Calculated properties

- α-Ga₂O₃ in R3̄c: r²SCAN incompressibility 235 GPa; vs experiment: bulk modulus = 220 GPa (powder, synchrotron X-ray diffraction in a diamond-anvil cell)
- Ti2SnN in P63/mmc: r²SCAN density ρ 6.54 g/cm^3, decomposition energy ΔE_d (compound minus competing phases) 9 meV per atom, cohesive energy 5.50 eV atom⁻¹, D(E_F) 0.71 per eV per atom
- In2Ga4O9 in P-3c1: HSE calculated E_g (direct) 3.75 eV, calculated E_g^SOC 3.68 eV
- triclinic RaCa₇Nb₈O₂₄(O₂)₄ in P1: G0W0 with spin-orbit coupling calculated E_gap 5.1 eV
- cubic Hg₃CdTe₄ in P4̄3m, chlorine interstitial: the study of a defect (r2SCAN+rVV10, against HSE06's band edges) defect formation energy (DFE) with E_F at the center of the band gap, under defect-favoring growth conditions 1.34 eV, formation energy of the interstitial with the Fermi level at midgap, referenced to the pure element -0.29 eV
- monoclinic Sr₃WN₄ in C2/c: r2SCAN+rVV10 total magnetic moment per atom 0.0 μB/atom
- Ta2Sn in I4/mmm, (001) surface: r²SCAN surface energy σ 1.9 J/m^2
- orthorhombic CaGe₂O₅: r2SCANh enthalpy of formation -2.3 eV atom⁻¹
- Pd3Ga in Pm-3m: r²SCAN incompressibility 177 GPa
- tetragonal Hf₃Pd₅ in P4/mmm: r²SCAN enthalpy of formation -0.8 eV atom⁻¹
- orthorhombic YTeF in Cmcm: HSE calculated E_g (direct) 2.73 eV, calculated E_g^SOC 2.04 eV
- tetragonal Li₄IrO₄ in I4/m: r²SCAN incompressibility 66 GPa
- (110)-oriented orthorhombic Li₂PdBr₄ surface in Cmce: r2SCAN+rVV10 surface energy σ 0.3 J/m^2
- AgCuGa2Te2Se2 in C2: HSE calculated E_g (direct) 1.19 eV, calculated E_g^SOC 1.03 eV
- orthorhombic Mg₄HgS₅ in Cmc2₁: HSE calculated E_g (direct) 3.01 eV
- hexagonal NdZnGa in P6₃mc: r²SCAN enthalpy of formation -0.7 eV atom⁻¹